HSE06 gives Mg4VN4 [P-43m, cubic] (biaxial ε∥ = +2.4%, (110) plane) a maximum local spin moment of 1.041 μB.

PBE+U predicts that VCr2AlO6 [R3, rhombohedral] (remark: not the ground state) has a maximum local spin moment of 3.033 μB.

r²SCAN predicts that Ba5Cr2BiO10 [I4/mmm] has a maximum local spin moment of 2.460 μB.

HSEsol gives MoVS3Te [P3m1, trigonal] a maximum local spin moment of 1.116 μB.

PBE+U predicts that CaCrO3 [Pnma] has a maximum local spin moment of 2.140 μB. Measurements on CaCrO3 (Pnma) find an ordered moment of 1.38 μB (orthorhombic GdFeO3-type perovskite, powder, for Cr, 1.8 K, zero-field muon spin rotation).

PBE+U gives K2La2Mn3O10 [I4/mmm] a maximum local spin moment of 3.300 μB.

PBE predicts that Cs6CoZnCl10 [I-42m] has a maximum local spin moment of 2.334 μB.

r²SCAN predicts that Ca4MnO6 [R-3c, rhombohedral] has a maximum local spin moment of 2.840 μB.

PBE+U gives cobalt aluminate spinel a maximum local spin moment of 2.721 μB. When it is measured, the ordered moment is 1.9 μB (spinel, for Co, 3 K, neutron powder diffraction).

PBE predicts that ilmenite-type manganese metastannate has a maximum local spin moment of 4.520 μB.

r²SCAN gives Cd2FeNiO5 [Ima2, orthorhombic] a maximum local spin moment of 3.960 μB.

r²SCAN gives YCrF7 [P21, monoclinic] a maximum local spin moment of 1.980 μB.